Calculated properties

Formula, Symmetry, System, Functional, Remark, Result, measured
Au2 La1 Li2, I4/mmm, -0.8% biaxial strain in the (001) plane, TM, -, mean density of states in a window of roughly ±0.2 eV centred on EF 0.471 states/eV per atom; energy difference ΔE with respect to the unstrained lattice 0.853 meV/atom; ⟨σ∥⟩ (tension positive) -0.710 GPa, -
Hf1 Mo2 Se8, P-3m1, -, PET-OMAD-S+D3(BJ) (machine-learned potential), doubtful: it relaxed to a cell whose proportions differ from the given one's by over 8%, V/N 25.5 A^3/atom, -
Cd2 Hg2 Mg1 Te5, I-4m2, -1% uniaxial strain along [001], r2SCAN, -, "energy difference ΔE with respect to the unstrained lattice 0.260 meV/atom; uniaxial stress (+ tensile, − compressive) -0.217 GPa", -
Hf1 Mn1 Pt1 Rh1, F-43m, -, LAK, -, magnetization M 1.29 Bohr magnetons per atom, -
Lu1 Mg1 Sn2, P4/nmm, -, optB88-vdW, -, mean density of states in a window of roughly ±0.2 eV centred on EF 0.512 states/eV per atom, -
As2 Ca1 Ni2, P4/nmm, -3% biaxial strain in the (001) plane, r2SCAN, -, theoretical energy band gap 0.00 eV, "unstrained As2 Ca1 Ni2 (I4/mmm): band gap 0 eV (a metal, no gap)"
ZrTiPd2Cu2Al2, P-4m2, +0.75% uniaxial strain along [001], TPSS, -, mean density of states in a window of roughly ±0.2 eV centred on EF 0.462 states/eV per atom, -
Al1 Au1 S1 Te1, I212121, -, LDA, doubtful: it includes the strain energy of another functional's geometry, E_form -0.43 eV atom⁻¹, -
Nb1 Pt1 Se2 Te2, P-3m1, -, PBEsol+DMFT, -, largest long-lived d-shell local moment in the paramagnetic state 0.256 Bohr magnetons; instantaneous d-shell moment (maximum over sites) 1.776 Bohr magnetons; m*/m_band 1.153, -
Al4 As4 B1 P1, Imm2, -, r2SCAN, -, harmonic average of the effective mass of holes over crystal directions 0.282 m0, -
Ge1 Li1 Lu1 Ni1, F-43m, -, optB86b-vdW, without LO-TO splitting, highest phonon wavenumber at q = 0 (without LO–TO splitting) 397 1/cm, -
Al1 Nb2 Pt5, Pmmm, -, PBEsol, -, mean density of states in a window of roughly ±0.2 eV centred on EF 0.991 states/eV per atom, -
YB6, Pm-3m, +1% uniaxial strain along [111], r2SCAN, -, V/N 9.8 A^3/atom, -
Ag3 La4 Pd1, Pmm2, -1.5% biaxial strain in the (001) plane, SevenNet-l3i5 (machine-learned potential), -, V/N 28.0 A^3/atom, -
Cl7 F1 Ge2 Pb1, Cm, on the lattice of Ge2SnCl7F, HSE06, -, theoretical min. direct gap 3.123 eV; harmonic average of the effective mass of holes over crystal directions 1.505 m0, -
Sc4P2SbAsO16, Immm, -, r2SCAN, -, theoretical min. direct gap 1.542 eV, -